Crystal & Space group & System & Functional & Remark & Result & lab value \\
\hline
cubic YbTe & Fm-3m, #225 & - & vdW-DF3-opt2 & the same as its TO mode, since it is a metal in this method & LO phonon at Γ 121 cm⁻¹ & zone-centre LO phonon = 145 cm⁻¹ (IR) \\
cubic Pd3Gd & Pm-3m, #221 & - & B3LYP & - & spin moment of Gd 7.02 μB & - \\
VNaSi2O6 pyroxene & - & - & revPBE & - & formation energy -2.4 eV per atom & - \\
AlNb2C MAX phase & - & - & r²SCAN & - & lattice constant a 3.104 Å; lattice constant c 13.954 Å & a = 3.107, c = 13.888 Å (X-ray diffraction) \\
tetragonal SeO2 & P4_2/mbc, #135 & - & BEEF-vdW & - & calculated band gap 3.3 eV & - \\
orthorhombic SbSeI & Pnma, #62 & at the r2SCAN+rVV10 geometry & PBE0 & - & calculated least direct gap 2.66 eV & - \\
hexagonal MnBaO3 & P6_3mc, #186 & - & r2SCAN+U & with HSE06's ε∞ & highest phonon at Γ with LO-TO splitting 690 cm⁻¹ & - \\
Th3P4-type La3S4 & - & - & vdW-DF2 & - & formation energy -2.3 eV per atom & formation enthalpy = -401 kcal/mol, or -2.48 eV/atom (298 K) \\
Mo2S3 & P21/m & - & MACE-MPA-0 (a learned potential that was trained on PBE), at its own relaxed structure and not DFT's & - & formation energy -0.7 eV per atom & formation enthalpy = -98 kcal/mol (298 K) \\
monoclinic V3BiPb3O12 & Cc, #9 & - & revTPSS & - & lattice constant a 10.818 Å; lattice constant b 15.294 Å; lattice constant c 9.362 Å; cell angle β 125.29 degrees & - \\
α-Li2IrO3 & C2/m & - & SCAN & - & spin moment of Ir 0.49 μB & ordered moment = 0.4 μB (for Ir, 5.9 K, neutron powder diffraction) \\
monoclinic CsSbSe2 & P2_1/c, #14 & - & r2SCAN+D4 & - & calculated band gap 1.6 eV & - \\